2H-SnS₂
functional: revPBE+D3
maximum Gamma-point phonon wavenumber with the LO-TO correction: 352 cm-1

rock-salt TaC (Fm3̄m, cubic)
functional: r²SCAN
isotropic shear modulus: 232 GPa
E_iso: 567 GPa
polycrystalline Poisson's ratio ν: 0.223
elastic tensor component C11: 753 GPa
elastic tensor component C12: 135 GPa
elastic tensor component C13: 135 GPa
measured: shear modulus = 220 GPa (B1, 300 K), Young's modulus = 579 GPa, Poisson's ratio = 0.24 (face centered cubic), C11 = 550 GPa (B1, single crystal, neutron data), C12 = 150 GPa (B1, single crystal, neutron data)

TbPO₄ (I4₁/amd, tetragonal)
functional: LAK
isotropic shear modulus: 62.7 GPa
E_iso: 166 GPa
polycrystalline Poisson's ratio ν: 0.320
elastic tensor component C11: 280 GPa
elastic tensor component C12: 33.3 GPa
elastic tensor component C13: 107 GPa

CoB (Pnma)
functional: r2SCAN-L
formation energy per atom: -0.32 eV atom⁻¹

Cs₂HgSe₂ (Pbam, orthorhombic)
functional: rVV10
calculated direct gap E_g^dir: 1.62 eV
measured: optical gap = 3.0 eV (at an unstated temperature, by diffuse reflectance, on a powder)

CeRu2Si2 (I4/mmm)
functional: AM05
volume: 16.5 A^3/atom
measured: volume = 17.15 Å³/atom (diffraction)

smithsonite (ZnCO₃)
functional: AM05
calculated direct gap E_g^dir: 4.66 eV

antiferroelectric orthorhombic NaNbO₃ (Pbcm, orthorhombic)
functional: vdW-DF3-opt2
volume: 11.9 A^3/atom
measured: volume = 11.92 Å³/atom (diffraction)

delafossite CuGaO₂
functional: r2SCANh
volume: 10.8 A^3/atom
measured: volume = 11.32 Å³/atom (diffraction)

CaMgSi (Pnma)
functional: BLYP
unit cell dimension a: 7.555 Å
lattice constant b: 4.456 Å
c lattice constant: 8.393 Å
measured: a = 7.476, b = 4.426, c = 8.301 Å (powder XRD, on the paper's own axes)

TiN
functional: GGA-PBEsol
volume: 9.3 A^3/atom
measured: volume = 9.51 Å³/atom (diffraction)

B3 AlP
functional: vdW-DF-cx
remark: without LO-TO splitting
ω_max(Γ): 434 cm-1
measured: zone-centre TO phonon = 54.5 meV, or 440 cm⁻¹ (zincblende)

LiGdF4 (I41/a)
functional: HSEsol
volume: 12.2 A^3/atom

SrMg₃SiN₄ (I4₁/a, tetragonal)
functional: r2SCAN+D4
formation energy per atom: -1.23 eV atom⁻¹

full-Heusler Ni₂TiIn
functional: rev-vdW-DF2
unit cell dimension a: 6.084 Å
measured: a = 6.098 Å (X-ray diffraction)

rock-salt RbI, at the r2SCAN+rVV10 geometry
functional: B3LYP
calculated band-gap energy: 5.27 eV
measured: band gap = 6.1 eV (rocksalt)